Computed values

Formula	Symmetry	Case	Theory	Remark	Result	measured
InGa7P7As	Cm, No. 8	neutral phosphorus antisite on the gallium site (site 3 of 4), 32-atom supercell	r2SCAN meta-GGA	-	avg. 1NN radial relaxation around the defect (+ outward, − inward) 0.056 Å; maximum host-atom displacement Δr_max 0.164 Å	-
UHg2	P6/mmm	(10-10) surface, 8.8 Å film	r2SCAN meta-GGA	-	work function Φ 4.31 eV	-
HgZn2O3	Fdd2, No. 43	indium dopant on a zinc site (site 1 of 3), sublattice concentration 1/8	HSE06 hybrid DFT	doubtful: it includes the strain energy of another functional's geometry	ΔE_sub -0.06 eV	-
Mg4CuO5	I4/mmm, No. 139	-	r2SCAN meta-GGA	-	density of states within about 0.4 eV of the Fermi energy 0.105 states/eV per atom; spin polarization P close to the Fermi level -86.41 %; maximum spin magnetic moment on a single atom 0.649 Bohr magnetons	-
ScNi4Cd	F-43m, No. 216	cobalt dopant on a nickel site, sublattice concentration 1/16	DFT (PBEsol)	-	density of states within about 0.4 eV of the Fermi energy 0.891 states/eV per atom; spin polarization P close to the Fermi level -7.07 %; net magnetic moment of the simulation cell (spin only) 0.842 Bohr magnetons	-
Ba3In2Ge2	Immm, No. 71	(1 0 0) surface plane, 8.9 Å thick film	HSE06 hybrid DFT	-	work function Φ 3.01 eV	-
Au3In3BiSb2	P3m1, No. 156	-	r2SCAN-L	doubtful	density of states within about 0.4 eV of the Fermi energy 0.431 states/eV per atom	-
Y2CI2	R-3m, No. 166	silicon dopant on a carbon site, sublattice concentration 1/7	DFT-LDA	doubtful: it includes the strain energy of another functional's geometry	ΔE_sub -0.31 eV	-
LaNi2O4	I4_1/a, No. 88	neutral oxygen monovacancy, 28 atoms per supercell, pure elements as reference	HSE06 hybrid DFT	doubtful: it includes the strain energy of another functional's geometry	formation energy 1.81 eV	-
LaRhGa	P4/nmm	(100) surface, 8.6 Å film	HSE06 hybrid DFT	-	calculated energy band gap 0.00 eV	-
LaAg2Al2	P4/nmm, No. 129	(1 0 0) surface plane, 8.8 Å thick film	HSEsol	-	work function Φ 3.86 eV	-
Mg3Y3PdCuAl	P3	neutral O interstitial, 27-atom cell	HSE06 hybrid DFT	-	density of states within about 0.4 eV of the Fermi energy 0.547 states/eV per atom	-
Zr4NbC4	I4/m, No. 87	(0 0 1) surface plane, 7.0 Å thick film	DFT (PBEsol)	-	work function Φ 3.71 eV	-
zirconium disulphide (ZrS2)	-	chlorine dopant on a sulfur site in a sheet, sublattice concentration 1/24	r2SCAN meta-GGA	doubtful	work function Φ 5.12 eV	-
cadmium monosulfide (CdS)	P4_2/mnm, No. 136	(1 0 0) surface plane, 10.6 Å thick film	optB88-vdW	-	ionization potential 6.09 eV	CdS (P63mc): ionisation energy 7.26 eV (photoemission)
CoTeS2	R-3m, No. 166	neutral cobalt antisite on the sulfur site, 28 atoms per supercell, pure elements as reference	MS-PBEl	doubtful: it includes the strain energy of another functional's geometry	formation energy 2.18 eV	-
Ti4Pt2Si3Ge	Amm2, No. 38	-	PET-MAD-S 1.6 (machine-learned potential)	-	shear sound speed (polycrystalline) 3.273 km/s; Θ_D (elastic) 438.8 K	-
CoNi4	C2/m, No. 12	-	DFT (PBEsol)	-	smallest interatomic separation 2.436 Å	-
YSc2In3N6	P4mm, No. 99	-	r2SCAN meta-GGA	-	unit-cell parameter a 3.299 Å; cell length c 13.89 Å	-
Al5PSb4	I-4, No. 82	neutral aluminum monovacancy (next to 4 Sb), 40-atom supercell	PBEsol+D3(BJ)	doubtful: the moment doesn't fit the electron count, so bands are partly filled on this k-mesh	calculated maximum gap around the Fermi energy 0.881 eV; calculated energy separation between the highest filled and lowest empty states 0.000 eV	-
chalcopyrite ZnSnP2	I-42d	Zr substituting for Zn, 1 in 10	HSE06 hybrid DFT	-	ΔE_sub 0.85 eV	-
Rb2OsCl4Br2	I4/mmm, No. 139	-	DFT (PBEsol)	-	magnetization M 0.22 Bohr magnetons per atom	-
Al5Ga3P4As4	P1, No. 1	-	HSE06 hybrid DFT	-	density of states within about 0.4 eV of the Fermi energy 0.217 states/eV per atom	-
Sc4IrNi2Cu	R-3m, No. 166	-	DFT (PBEsol)	-	formation energy per atom -0.59 eV per atom	-